GaAlBAs3 in P3m1, trigonal by PBEsol0 → calculated smallest direct gap 1.317 eV
SrMgF4 (strontium magnesium tetrafluoride) in P4/mmm, tetragonal by HSE06 hybrid DFT → calculated smallest direct gap 7.907 eV
hexagonal trilithium antimonide in P6_3/mmc, hexagonal by HSE06@PBE → calculated smallest direct gap 2.464 eV [lab value: Li3Sb (Fm-3m): smallest direct gap 3.1 eV (film, optical)]
In2Ga3AlP6 in Cm, monoclinic by HSE06@PBE → calculated smallest direct gap 1.942 eV